According to vdW-DF3-opt2, a Sb_Nb center in a sheet of HfNb2Se6 (substitution level 1/6) has an electronic density of states near the Fermi level (within about 0.4 eV) of 0.412 states/eV per atom. According to hybrid DFT (HSE06), a Va_S (q = 0) center (next to 3 Ni and 1 S) in Ni3CuS8 [#148] (24-site supercell) has an electronic density of states near the Fermi level (within about 0.4 eV) of 0.357 states/eV per atom. According to DFT (PBEsol), a Mg_Zn center in Ag4Zn [#12] (substitution level 1/7) has an electronic density of states near the Fermi level (within about 0.4 eV) of 0.265 states/eV per atom. At the SOGGA level, Cu2SeS [P21] shows an electronic density of states near the Fermi level (within about 0.4 eV) of 0.209 states/eV per atom. According to DFT (r2SCAN), WAlO4 [Cmmm] has an electronic density of states near the Fermi level (within about 0.4 eV) of 0.170 states/eV per atom. According to DFT (r2SCAN), a Va_Ni (q = 0) center (site 3 of 3) in CrRh2Ni5 [#55] (32-site supercell) has an electronic density of states near the Fermi level (within about 0.4 eV) of 1.280 states/eV per atom, a DOS spin polarization near EF of -5.27 % and a maximum atom-resolved spin moment of 2.288 μ_B. Experimentally, Fe3Ga (Fm-3m) has an ordered moment of 2.5 μB (for Fe). At the DFT (PBEsol) level, L12 Fe3Ga [Pm-3m] shows an electronic density of states near the Fermi level (within about 0.4 eV) of 0.686 states/eV per atom, a DOS spin polarization near EF of -12.80 % and a maximum atom-resolved spin moment of 2.340 μ_B. At the hybrid DFT (HSE06) level, MnAu2Al [P63/mmc] shows an electronic density of states near the Fermi level (within about 0.4 eV) of 0.201 states/eV per atom, a DOS spin polarization near EF of 10.67 % and a maximum atom-resolved spin moment of 4.571 μ_B. According to v2-sregTM, Co4NiSi10 [I4/mmm] has an electronic density of states near the Fermi level (within about 0.4 eV) of 0.293 states/eV per atom. According to DFT (r2SCAN), a Na_i (q = 0) center in Cs2NaWF6 [#225] (30-site supercell) (remark: doubtful: the average over energy may be far from the value at the Fermi level itself, and can even change the other way) has an electronic density of states near the Fermi level (within about 0.4 eV) of 0.731 states/eV per atom. At the hybrid DFT (HSE06) level, Sc3Hf4Zr4 [#2] shows an electronic density of states near the Fermi level (within about 0.4 eV) of 1.002 states/eV per atom. At the DFT (PBEsol) level, a neutral C interstitial in Si6CGe5 [Pm] (24-atom cell) (remark: doubtful: the average over energy may be far from the value at the Fermi level itself, and can even change the other way) shows an electronic density of states near the Fermi level (within about 0.4 eV) of 0.116 states/eV per atom. According to mBEEF, a Cl_O center in copper(II) sulfate [#112] (substitution level 1/16) has an electronic density of states near the Fermi level (within about 0.4 eV) of 0.135 states/eV per atom, a DOS spin polarization near EF of -94.72 %, a M_tot per cell of 3 μ_B and a maximum atom-resolved spin moment of 0.646 μ_B. At the r2SCAN+rVV10 level, a Mo_Nb center in Nb3In [#223] (substitution level 1/24) shows an electronic density of states near the Fermi level (within about 0.4 eV) of 1.169 states/eV per atom. At the DFT-LDA level, an Au_Ta center in C40 tantalum disilicide (Au doping level: 16.7%) shows an electronic density of states near the Fermi level (within about 0.4 eV) of 0.305 states/eV per atom. At the DFT (PBEsol) level, Nb2V3Al [#166] shows an electronic density of states near the Fermi level (within about 0.4 eV) of 1.062 states/eV per atom. According to SG4, a Li_Rh center in Ti2Rh [#139] (substitution level 1/9) has an electronic density of states near the Fermi level (within about 0.4 eV) of 0.668 states/eV per atom. According to hybrid DFT (HSE06), a Va_Co (q = 0) center (next to 5 Co, 2 Ni and 6 Ti) in Ti5Co6Ni [#12] (24-site supercell) has an electronic density of states near the Fermi level (within about 0.4 eV) of 0.396 states/eV per atom. At the DFT (r2SCAN) level, TaW3S2Se6 [#6] shows an electronic density of states near the Fermi level (within about 0.4 eV) of 0.241 states/eV per atom. At the SG4 level, Y9CuPd23Au3 [#8] shows an electronic density of states near the Fermi level (within about 0.4 eV) of 0.482 states/eV per atom. According to r2SCAN+SOC, a Va_Si (q = 0) center in HfNi9Si2 [#123] (48-site supercell) has an electronic density of states near the Fermi level (within about 0.4 eV) of 0.712 states/eV per atom. According to r2SCAN+SOC, a N_i (q = 0) center in Nb7Ir6 [#166] (52-site supercell) has an electronic density of states near the Fermi level (within about 0.4 eV) of 0.758 states/eV per atom. According to vdW-DF2, a Cd_Ag center in γ-CuTi-type TiAg (substitution level 1/16) has an electronic density of states near the Fermi level (within about 0.4 eV) of 0.739 states/eV per atom. At the DFT (r2SCAN) level, SrYAu2Zn2 [#12] shows an electronic density of states near the Fermi level (within about 0.4 eV) of 0.607 states/eV per atom, a Voigt–Reuss–Hill shear modulus of 21.09 GPa, a Young's modulus (Voigt–Reuss–Hill average) of 57.14 GPa, a Poisson's ratio (Hill) of 0.354, a longitudinal sound speed in the polycrystalline material of 3.323 km s⁻¹ and a speed of sound (shear waves, polycrystal) of 1.578 km s⁻¹.